{"compound": "ScTlS2", "space_group": "P6_3/mmc, #194", "system": "-1% biaxial strain in the (0001) plane", "method": "DFT (PBEsol)", "lattice constant a [Å]": 3.691, "lattice constant c [Å]": 14.83, "density [g/cm³]": 5.951, "mean distance to the nearest neighbour [Å]": 2.704, "shortest distance from Sc to its first shell of neighbours [Å]": 2.567, "longest distance from Sc to its first shell of neighbours [Å]": 2.567, "lab value": "unstrained ScTlS2 (P63/mmc): a = 3.761, c = 14.942 Å (powder)"}